Computed values

hexagonal MgNi3B2 (No. 180); DFT-PBE; net magnetic moment 0.00 μB/atom
monoclinic Li7CuO3(O2)4 (No. 8); DFT-PBE; net magnetic moment 0.16 μB/atom
rhombohedral BaNi3V2O8(OH)2 (No. 166); r²SCAN+U (remark: the magnetic order is undecided); net magnetic moment 0.33 μB/atom
rhombohedral Sm2RuAl3 (No. 166); DFT-PBE (remark: 4f moments left out); net magnetic moment 0.00 μB/atom
α-Fe2O3 (No. 167); DFT-r2SCAN; net magnetic moment 2.00 μB/atom; vs measured: saturation moment per atom = 0.002 μB (α (hematite), in a saturating field, along perpendicular to [111], weak ferromagnetic moment of canted antiferromagnet)
perovskite YTiO3 (Pnma); DFT-r2SCAN; net magnetic moment 0.20 μB/atom; vs measured: saturation moment per atom = 0.16 μB (orthorhombic GdFeO3-type perovskite, single crystal, magnetometry)
orthorhombic MgIrF7 (No. 74); DFT-r2SCAN; net magnetic moment 0.00 μB/atom
Ta11Mo2Ni6 (Cmmm); DFT-r2SCAN; net magnetic moment 0.00 μB/atom
orthorhombic VRh3Ge2 (No. 31); DFT-r2SCAN; net magnetic moment 0.00 μB/atom
tetragonal Mg4Ni2SiO8 (No. 139); DFT-HSE06; net magnetic moment 0.00 μB/atom
Sc2Ir6B (Fm-3m); DFT-r2SCAN; net magnetic moment 0.00 μB/atom
K2Cu2HfSe4 (C2/m); DFT-r2SCAN; net magnetic moment 0.00 μB/atom
orthorhombic SrZrMoO6 (No. 18); DFT-PBE; net magnetic moment 0.00 μB/atom
SrCrF4 (I4/mcm); DFT-HSE06; net magnetic moment 0.67 μB/atom
HfPtSi (P4/nmm); DFT-r2SCAN; net magnetic moment 0.00 μB/atom
tetragonal Zr2WNi9 (No. 115); DFT-r2SCAN; net magnetic moment 0.25 μB/atom